Ga2AlNP2 (Cm, #8) was studied in DFT (PBE), where its compression modulus equals 96 GPa. Within DFT-LDA, the neutral Co self-interstitial in CoCuSi4 (R-3m, #166) (24-atom cell) is found to have an average DOS within approximately ±0.4 eV of the Fermi level of 0.282 states/eV per atom. The (11-20) surface of CoNi2Si6 (P-3m1, #164) (5.7 Å film) was studied in DFT (PBE), where its workfunction equals 5.0 eV. CuInO2 (P3m1, #156) was studied in DFT (PBE), where its mean atomic volume equals 14 Å^3/atom. As measured, CuInO2 (R-3m) has a volume of 13.60 Å³/atom (diffraction). YSc3In2N6 (C2/m) was studied in LAK, where its computed band gap equals 1.3 eV. The (001) surface of bcc K (13.0 Å film) was studied in r2SCAN meta-GGA, where its surface energy γ equals 0.1 J m⁻². In the lab, K (Im-3m) shows a mean surface energy of 0.12 J/m². The neutral Cl self-interstitial in BiTeCl (P6_3mc, #186) (under +1.6% of biaxial strain in the (0001) plane (on the ordered crystal's own axes), 24-atom cell) was studied in HSE06 hybrid DFT, where its computed energy gap between occupied and unoccupied states equals 0.000 eV. A film, in (100) orientation, of HfTiSi2 (about 7 Å thick (on the ordered crystal's own axes), with Nb for the outermost Ti) was studied in DFT (PBEsol), where its mean NN distance equals 2.483 Å, its thickness between the outermost atoms equals 5.782 Å and its distance from a substituent to the closest unsubstituted atom of the slab equals 2.481 Å. Within DFT (PBE), In3Al3P3SbAs2 (Pm) is found to have a crystal density of 4.247 g/cm³, a mean NN distance of 2.502 Å, a lattice parameter along the a axis of 5.849 Å, a unit cell dimension b of 4.157 Å, a lattice constant c of 12.71 Å and an angle β between the conventional lattice vectors a and c of 90.10 degrees. Within DFT (PBE), the (010) surface of CuInSeS (Cc) (11.9 Å film) is found to have an electron affinity of 4.2 eV. Within PBE+D3(BJ), purple gold (AuAl2) is found to have an average DOS within approximately ±0.4 eV of the Fermi level of 0.296 states/eV per atom. A (001) film of Nb (about 10 Å thick, with Ti for the outermost Nb) was studied in DFT (PBEsol), where its average DOS within approximately ±0.2 eV of the Fermi level equals 1.291 states/eV per atom. The (101) surface of CuO (P4_2/mmc, #131) (7.7 Å film) was studied in DFT (PBEsol), where its workfunction equals 5.5 eV. Experiment gives CuO (C2/c) a work function of 5.34 eV (photoelectric threshold of semiconductor, surface possibly not fully clean). Within PBE+rVV10L, an In atom occupying an Y lattice site (site 1 of 2) in Y2GaAlO6 (R3, #146) (1 in 8) is found to have a computed largest energy gap near the Fermi level of 3.703 eV and a computed energy gap between occupied and unoccupied states of 3.703 eV. Within DFT (PBEsol), NbCo3 (P63/mmc) is found to have an average DOS within approximately ±0.2 eV of the Fermi level of 1.034 states/eV per atom. The (100) surface of GeTiO4 (P-42_1m, #113) (9.1 Å film) was studied in rSCAN (remark: doubtful: it includes the strain energy of another functional's geometry), where its surface energy γ equals 1.0 J m⁻². rhombohedral SbI3 (R-3, #148) was studied in DFT-LDA, where its computed lowest direct band-gap energy E_dir equals 1.982 eV. When it is measured, the band gap is 2.3 eV. The (110) surface of zinc-blende GaBi (13.4 Å film) was studied in revPBE+D3(BJ) (remark: doubtful: it includes the strain energy of another functional's geometry), where its surface energy γ equals 0.6 J m⁻². A Li atom occupying a Mg lattice site (site 2 of 2) in Mg4ZnO5 (C2/m, #12) (12.5% Li) was studied in mBJ, where its computed largest energy gap near the Fermi level equals 5.701 eV and its computed energy gap between occupied and unoccupied states equals 0.000 eV. Within DFT-LDA, In4TeSe2S (Pm, #6) (remark: doubtful: it includes the strain energy of another functional's geometry) is found to have a ΔE_mix vs. Pm In4Se3S and Pm In4Te3S of 8.921 meV atom⁻¹. A neutral interstitial O atom in WC-type NbN (under -0.5% of biaxial strain in the (0001) plane, 36-atom cell, Nb-rich) was studied in r2SCAN meta-GGA, where its formation enthalpy equals 0.4 eV. Within HSE06@PBE, the (0001) surface of α-Ga2O3 (R-3c, #167) (11.2 Å film) is found to have a computed band gap of 4.5 eV. Measurements on bulk Ga2O3 (α, corundum, R-3c) find a band gap of 5.1 eV. Within GFN1-xTB (tight binding), InP is found to have a mean atomic volume of 27 Å^3/atom. Experiment gives it a volume of 25.03 Å³/atom (diffraction). Within DFT (PBE), Ga4Al3Zn (Cm, #8) is found to have a heat of formation of 0.1 eV atom⁻¹.